| Formula | Space group | System | Method | Remark | Result | lab value |
|---|---|---|---|---|---|---|
| W2TeO9 | Cmmm | +1.5% shear strain between [100] and [001] | PBE | doubtful | hole mass (harmonic mean over directions) 1.722 m_e | - |
| rocksalt scandium monocarbide | Fm-3m, #225 | - | SevenNet-l3i5 (machine-learned potential) | - | volume 12.8 Å³ per atom | - |
| TaWMoP3 | R3 | - | PBE | - | resistivity times mean free path, ρλ (along c) 8.547 10⁻¹⁶ Ω m² | - |
| delafossite CuRhO2 | R-3m | +2.4% biaxial strain in the (0001) plane | PET-OMAD-S (machine-learned potential) | - | lowest optical phonon at the zone centre (negative if imaginary) 123.8 cm⁻¹ | - |
| ZrPtSi | F-43m | on the lattice of TiPtSi | PBE | - | mean distance to the nearest neighbour 2.553 Å; mean distance from the Zr site to its 4 nearest neighbours 2.553 Å | - |
| InPtAgGa | F-43m | on the lattice of MgPtAgGa | rev-vdW-DF2 | - | density of states within about 0.2 eV of the Fermi level 0.293 states/eV per atom; mean Fermi velocity 7.476 10⁵ m/s | - |
| NbTiVO6 | Cm, #8 | -3% (001) biaxial strain | PBE | - | net moment 0.22 μB per atom | - |
| AlAg3 | Fm-3m, #225 | - | PBEsol | - | volume 16.3 Å³ per atom | - |
| AuLiSb | P4/nmm, #129 | - | rev-vdW-DF2 | - | density of states within about 0.4 eV of the Fermi level 0.497 states/eV per atom; energy relative to the F-43m order 109.0 meV/atom | - |
| PtRu2 | R32, #155 | - | MACE-MPA-0 (machine-learned potential) | - | energy of formation 0.06 eV per atom | - |
| Ge2Sb2S2Te3 | Cm, #8 | - | r2SCAN | - | mean electron mass 0.13 electron masses | - |
| SbGaSe2Te | C2/m, #12 | +1% (100) biaxial strain | PBE+D3(BJ) | doubtful | energy relative to the unstrained cell 1.127 meV/atom | - |
| Co3Rh3W2 | Amm2, #38 | - | LDA | - | net moment 0.00 μB per atom | - |
| Ge2BiGaTe5 | P3m1, #156 | P = 3 GPa | rVV10 | - | volume 28.5 Å³ per atom | - |
| Cd6S3Se2Te | Cm, #8 | - | PBEsol | - | calculated band gap 0.39 eV | - |
| cubic perovskite rubidium trifluorozincate | - | +1.5% (111) biaxial strain | WC+SOC | - | calculated band gap 3.45 eV | - |
| NbTa2VS8 | Pmmm, #47 | -2% (001) biaxial strain | PBEsol | - | longest distance from S to its first shell of neighbours 2.460 Å; strain normal to the (001) plane 0.561 % | - |
| vacancy-ordered double perovskite cesium hexaiodoplatinate | - | - | CHGNet 0.3.0 (machine-learned potential) | - | volume 44.9 Å³ per atom | volume = 40.73 Å³/atom (diffraction) |
| VNaO2 | C2/m, #12 | +1% (001) biaxial strain | PBEsol | - | longest distance from O to its first shell of neighbours 2.056 Å; strain normal to the (001) plane -0.589 % | - |
| Bi6LiSe8 | R-3, #148 | - | PET-OMAD-S (machine-learned potential) | - | volume 26.9 Å³ per atom | - |
| β-beryllia | - | - | PBEsol | - | lowest optical phonon at the zone centre (negative if imaginary) 181.2 cm⁻¹; mean electronic relative permittivity 3.045; long-wavelength refractive index (mean over directions) 1.745; birefringence (extraordinary less ordinary index) -0.014 | BeO (P63mc): electronic permittivity = 2.9 (square of refractive index); BeO (bromellite, P63mc): size of the birefringence = 0.015 (at 589 nm); BeO (hexagonal, P63mc): refractive index = 1.72 (at 589 nm) |
| GeBiSb3Te7 | P3m1, #156 | -3% (11-20) biaxial strain | rev-vdW-DF2 | - | energy relative to the unstrained cell 15.49 meV/atom; mean in-plane stress, positive in tension -2.801 GPa | - |
| L10 FeNi | - | [001] axis strained uniaxially by -0.8% | SevenNet-0 (machine-learned potential) | - | energy relative to the unstrained cell 0.313 meV/atom; uniaxial stress, positive in tension -1.126 GPa | - |
| Nb2TiN3 | P-3m1, #164 | - | PET-OMat-S (machine-learned potential) | - | elastic constant C44 156.1 GPa; Poisson's ratio (Hill average) 0.331; longitudinal speed of sound in a polycrystal 7.498 km/s; transverse speed of sound in a polycrystal 3.766 km/s; elastic Debye temperature 573.2 K | - |